ordered Mg0.75Zn0.25O (space group R-3m) (-0.5% uniaxial strain along [11-20]) was studied in PBE+D3(BJ), where its V/N equals 9.4 A^3/atom.

Within r2SCAN+rVV10, Ta4Nb3C7 (space group R3m) (+2% biaxial strain in the (0001) plane) is found to have a V/N of 11.4 A^3/atom.

Within MACE-MPA-0 (machine-learned potential), L12 Pt3Sn (space group Pm-3m) is found to have a V/N of 16.7 A^3/atom. When it is measured, the volume is 16.00 Å³/atom (diffraction).

fluorite-type nickel disilicide (at 4 GPa) was studied in PBE, where its V/N equals 13.2 A^3/atom. As measured, NiSi2 (Fm-3m) at ambient pressure has a volume of 13.17 Å³/atom (diffraction).

Sn2Ag3Ni3 (space group Pm) (+3% biaxial strain in the (001) plane) was studied in LDA, where its V/N equals 15.4 A^3/atom.

Within PET-MAD-S 1.6+D3(BJ) (machine-learned potential), HgPbTe2 (space group P3m1) is found to have a V/N of 40.5 A^3/atom.

Within PBEsol, ordered Sn0.25Ge0.75 (space group P-3m1) (-1.6% biaxial strain in the (0001) plane) is found to have a V/N of 25.1 A^3/atom.

Ga4Sb3N (space group P-43m) was studied in LAK, where its V/N equals 25.0 A^3/atom.

PbIn2Au3 (space group C2) was studied in PBE, where its V/N equals 23.9 A^3/atom.

ordered Ba0.5Sr0.5Si2 (space group I-4m2) was studied in PBEsol, where its V/N equals 23.5 A^3/atom.

PbTiS2Se2 (space group P3m1) (+1.5% biaxial strain in the (0001) plane) was studied in rev-vdW-DF2, where its V/N equals 23.5 A^3/atom.

ordered Ba0.25Ca0.75O (space group C2/m) (-0.75% biaxial strain in the (010) plane) was studied in PET-OMat-S (machine-learned potential), where its V/N equals 16.0 A^3/atom.

Within LDA, TiNbSr2O6 (space group P4/mmm) (+1.5% biaxial strain in the (100) plane) is found to have a V/N of 12.4 A^3/atom.

Within PBEsol, orthorhombic zinc silicon nitride is found to have a V/N of 10.3 A^3/atom.

Ni2FeO3 (space group P-3m1) was studied in SevenNet-l3i5 (machine-learned potential) (remark: not the ground state), where its V/N equals 9.8 A^3/atom.

alpha-tungsten was studied in revTPSS, where its V/N equals 15.8 A^3/atom. As measured, it has a volume of 15.85 Å³/atom (298 K, diffraction).

Within PET-OMat-S+D3(BJ) (machine-learned potential), SrV2P4O14 (space group P-1) is found to have a V/N of 12.5 A^3/atom.

ordered Ga0.75Al0.25As0.25P0.5Sb0.25 (space group Pm) was studied in PBEsol, where its V/N equals 22.7 A^3/atom.

Within SevenNet-0 (machine-learned potential), Cu3Zn2Ca (space group Cmmm) (+3% uniaxial strain along [100]) is found to have a V/N of 16.4 A^3/atom.

SnGe11 (space group P3m1) was studied in GFN1-xTB (tight binding), where its V/N equals 24.9 A^3/atom.

Within SevenNet-0 (machine-learned potential), aluminum tantalate (space group C2/c) (+2.25% biaxial strain in the (001) plane) is found to have a V/N of 9.8 A^3/atom. In experiments on unstrained AlTaO4 (C2/m), the volume is 11.73 Å³/atom (diffraction).

Within MACE-MPA-0+D3(BJ) (machine-learned potential), Ti2PbBaO6 (space group Fm-3m) is found to have a V/N of 12.6 A^3/atom.

Within SevenNet-l3i5+D3(BJ) (machine-learned potential), GaInMgO4 (space group R3m) is found to have a V/N of 11.8 A^3/atom.

B2 AlRu (space group Pm-3m) (-3% uniaxial strain along [111]) was studied in r2SCAN, where its V/N equals 13.1 A^3/atom. In experiments on unstrained AlRu (Pm-3m), the volume is 13.39 Å³/atom (diffraction).

rutile tin dioxide (space group P42/mnm) (+2% uniaxial strain along [100]) was studied in PBEsol, where its V/N equals 12.3 A^3/atom. In experiments on unstrained SnO2 (P42/mnm), the volume is 11.91 Å³/atom (diffraction).

Within PET-OMat-S (machine-learned potential), tritungsten carbide (space group Pnma) is found to have a V/N of 13.2 A^3/atom.

rocksalt aluminum nitride was studied in r2SCAN+SOC, where its V/N equals 8.2 A^3/atom. When AlN (P63mc) is measured, the volume is 10.43 Å³/atom (diffraction).

Zn6Te5S (space group P31m) was studied in LDA, where its V/N equals 26.2 A^3/atom.

TaCu2TlS4 (space group Ama2) was studied in CHGNet 0.3.0 (machine-learned potential), where its V/N equals 24.8 A^3/atom. Measurements on it find a volume of 23.07 Å³/atom (diffraction).

Ge2Ga2Te5 (space group P-3m1) (+2.4% biaxial strain in the (0001) plane) was studied in rev-vdW-DF2, where its V/N equals 27.5 A^3/atom.

ordered Sn0.0625Si0.25Ge0.6875 (space group Pm) (+1% biaxial strain in the (010) plane) was studied in PBEsol, where its V/N equals 23.2 A^3/atom.

Within Tersoff (force field), GeSi3 (space group Pmn21) (-1.5% biaxial strain in the (010) plane) is found to have a V/N of 20.2 A^3/atom.